First-principles data

iron nickel boride FeNi3B2 (space group Fmm2), +2% [010] uniaxial strain by GGA-PBEsol (remark: not the ground state) -> lattice parameter along the a axis 4.140 Å, b-axis lattice constant 7.171 Å, c 6.964 Å, ρ 8.145 g cm⁻³, average nearest-neighbor distance 2.109 Å, shortest B–neighbor distance in the first coordination shell 2.070 Å
PtNi3GeSi3 (space group Pm), at a pressure of 8 GPa by GGA-PBEsol -> lattice parameter along the a axis 5.200 Å, b-axis lattice constant 3.397 Å, c 5.631 Å, ρ 8.814 g cm⁻³, average nearest-neighbor distance 2.293 Å, shortest Ni–neighbor distance in the first coordination shell 2.266 Å
SnMgO2 (space group P4mm), at 2 GPa by DFT-LDA -> calculated bandgap 0.99 eV
niobium titanium oxide NbTiO4 (space group Pmn2_1) by GGA-PBE -> formation energy -2.81 eV per atom
ilmenite-type ZnGeO3 (space group R-3), at 1.5 GPa by PET-OMAD-S (machine-learned potential) -> atomic volume 9.8 Å³ per atom
intermetallic AuIn3 (space group Pm-3n) by GGA-PBEsol -> atomic volume 23.0 Å³ per atom
spinel Ni3S4, -0.8% biaxial strain parallel to (001) by WC -> electronic DOS in a window of about ±0.4 eV centered on the Fermi energy 0.564 states/eV per atom
cadmium beryllium sulfide CdBe4S5 (space group R3m) by GGA-PBEsol (remark: without LO-TO splitting) -> maximum zone-center phonon frequency (no LO-TO splitting) 648 cm⁻¹
trirutile-type MgBi2O6 by SevenNet-l3i5 (machine-learned potential) -> formation energy -1.24 eV per atom
Li3Fe3TeO8 (space group R-3m), +0.8% [0001] uniaxial strain by r2SCAN+rVV10 (remark: doubtful) -> electronic DOS in a window of about ±0.4 eV centered on the Fermi energy 0.235 states/eV per atom, spin polarization near the Fermi level -99.98 %
CsCl (space group Pm-3m), -4.5% biaxial strain in the (110) plane by MS2 (remark: without LO-TO splitting) -> maximum zone-center phonon frequency (no LO-TO splitting) 136 cm⁻¹; vs experiment: CsCl (Pm-3m): highest zone-centre phonon 101 cm⁻¹ (film, far-infrared transmission)
CaMnTe2 (space group C2/m), -2.25% uniaxial strain along [010] by GGA-PBE -> atomic volume 28.2 Å³ per atom
intermetallic Ru3Pt (space group Imm2), +0.75% biaxial strain parallel to (001) by r²SCAN -> lattice parameter along the a axis 2.749 Å, b-axis lattice constant 8.734 Å, c 4.701 Å, ρ 14.66 g cm⁻³, average nearest-neighbor distance 2.669 Å, shortest Ru–neighbor distance in the first coordination shell 2.667 Å
Sn2ZrTiO6 (space group Pmm2), -3% uniaxial strain along [010] by r²SCAN (remark: doubtful) -> electron band mass 1.55 m0
indium tungsten oxide In6WO12 (space group R-3), +1.5% biaxial strain parallel to (0001) by GGA-PBEsol -> atomic volume 12.5 Å³ per atom; vs experiment: unstrained In6WO12 (R-3): volume 12.19 Å³/atom (diffraction)
barium bismuth antimonide Ba4BiSb (space group I4mm), -2% biaxial strain parallel to (001) by r²SCAN -> lattice parameter along the a axis 5.173 Å, c 19.32 Å, ρ 5.652 g cm⁻³, average nearest-neighbor distance 3.605 Å, shortest Sb–neighbor distance in the first coordination shell 3.581 Å, maximum first-shell Sb–neighbour separation r_max 3.762 Å
intermetallic PdCuIn (space group P3m1) by MACE-MPA-0 (machine-learned potential) -> atomic volume 16.2 Å³ per atom
Nb3WO8 (space group Cmmm) by r²SCAN -> electronic DOS in a window of about ±0.4 eV centered on the Fermi energy 0.407 states/eV per atom
BAl2As2Sb (space group Imm2) by MACE-MPA-0+D3(BJ) (machine-learned potential) -> formation energy -0.08 eV per atom
SnGeBi4Te8 (space group C2/m), -1.5% biaxial strain in the (001) plane by GGA-PBE -> electronic DOS in a window of about ±0.4 eV centered on the Fermi energy 0.451 states/eV per atom
magnesium tin selenide MgSnSe2 (space group P4/mmm) by GGA-PBEsol -> electronic DOS in a window of about ±0.2 eV centered on the Fermi energy 0.079 states/eV per atom, arithmetic mean of the Voigt and Reuss shear moduli 33.10 GPa, Young's modulus (Voigt–Reuss–Hill average) 83.61 GPa, elastic stiffness constant C11 100.8 GPa, elastic stiffness constant C12 57.99 GPa, elastic stiffness constant C13 18.20 GPa
magnesium indium nitride Mg2InN (space group Cmcm) by GGA-PBE -> formation energy -0.45 eV per atom
hcp Cu (space group P6_3/mmc) by MACE-MPA-0 (machine-learned potential) -> elastic stiffness constant C44 38.57 GPa, VRH Poisson's ratio 0.341, longitudinal sound speed in the polycrystalline material 4.680 km s⁻¹, polycrystalline transverse sound velocity 2.296 km s⁻¹, θ_D^el 334.9 K; vs experiment: Cu (A1 (fcc), Fm-3m): Poisson's ratio 0.343; Cu (Fm-3m): longitudinal speed of sound 4.76 km/s (polycrystal, 295 K), transverse speed of sound 2270 m/s, or 2.27 km/s (298 K, rolled); Cu (fcc, Fm-3m): Debye temperature 344 K (0 K, from elastic constants)
intermetallic Nb6Zn7 (space group R-3m), (0001) biaxial strain, ε_∥ = -4.5%, ε_⊥ = 0 by DFT-LDA -> electronic DOS in a window of about ±0.4 eV centered on the Fermi energy 0.610 states/eV per atom, ⟨σ_∥⟩ (tension positive) -23.71 GPa